First-principles data

At the DFT (PBE) level, Cd₂MgO₃ [#164] (+1% (0001) biaxial strain) shows a cell volume per atom of 12.5 Å³/atom.
At the GFN1-xTB (tight binding) level, brookite titanium(IV) oxide [#61] shows a cell volume per atom of 9.6 Å³/atom. When it is measured, the volume is 10.72 Å³/atom (diffraction).
According to SevenNet-0 (machine-learned potential), VMoN2 [P-6m2] has a cell volume per atom of 9.5 Å³/atom.
According to DFT (PBE), CdZrCSe [P3m1] (+1% uniaxial strain along [0001]) has a cell volume per atom of 23.3 Å³/atom.
At the DFT (PBE) level, In2AsSb [P3m1] shows a cell volume per atom of 33.0 Å³/atom.
According to PET-OMat-S (machine-learned potential), W₃VGe₂Si₆ [#8] (+1% (100) biaxial strain) has a cell volume per atom of 14.2 Å³/atom.
According to DFT-LDA, Cu2Te [Imm2] has a cell volume per atom of 19.7 Å³/atom.
At the GFN1-xTB (tight binding) level, Ga₃In₅N₈ [#81] shows a cell volume per atom of 15.4 Å³/atom.
At the Vashishta (force field) level, silicon(IV) oxide (SiO₂) [#5] (pressure: 5 GPa) shows a cell volume per atom of 14.6 Å³/atom. Experimentally, SiO2 (P3121) at ambient pressure has a volume of 12.58 Å³/atom (diffraction).
According to DFT (PBE), zirconium(IV) silicate (ZrSiO₄) [#13] (pressure: 6 GPa) has a cell volume per atom of 11.1 Å³/atom. Measurements on ZrSiO4 (I41/amd) at ambient pressure find a volume of 10.97 Å³/atom (diffraction).
At the PBE+D3(BJ) level, NbWMo2Se8 [P3m1] (at 2 GPa) shows a cell volume per atom of 19.3 Å³/atom.
According to DFT (PBEsol), GeSiO₄ [#109] (+0.5% [110] uniaxial strain) has a cell volume per atom of 8.6 Å³/atom.
At the Stillinger-Weber (force field) level, CdHgS2 [Pmm2] (-2% biaxial strain in the (100) plane) shows a cell volume per atom of 24.4 Å³/atom.
According to DFT (PBEsol), Si₂CGe [#156] has a cell volume per atom of 15.0 Å³/atom.
According to DFT (PBE), NiPdRh4S8 [F-43m] (-2.4% biaxial strain in the (001) plane) has a cell volume per atom of 16.7 Å³/atom.
According to PBE+U, CoRbSiO₄ [#62] has a cell volume per atom of 16.5 Å³/atom.
At the MACE-MPA-0 (machine-learned potential) level, Ba2TaTiO6 [Fm-3m] shows a cell volume per atom of 13.8 Å³/atom.
At the PBE+U level, VBa₄O₆ [#167] shows a cell volume per atom of 17.6 Å³/atom.
According to DFT (r2SCAN), Zr₅HfN₆ [#12] (-0.75% (010) biaxial strain) has a cell volume per atom of 11.9 Å³/atom.
According to MACE-MPA-0 (machine-learned potential), KTlCr2F6 [Fm-3m] (remark: doubtful: this method may have relaxed the cell to another structure than the given one) has a cell volume per atom of 15.6 Å³/atom.
According to DFT (PBEsol), NbFeSb [F-43m] has a cell volume per atom of 17.0 Å³/atom.
At the DFT-LDA level, Al₅Zn₂Cu₃ [#8] shows a cell volume per atom of 14.0 Å³/atom.
According to DFT (PBEsol), NiCoFe₂ [#123] (+0.5% (100) biaxial strain) has a cell volume per atom of 11.0 Å³/atom.
At the PBE+D3 level, In₂NP [#156] shows a cell volume per atom of 20.8 Å³/atom.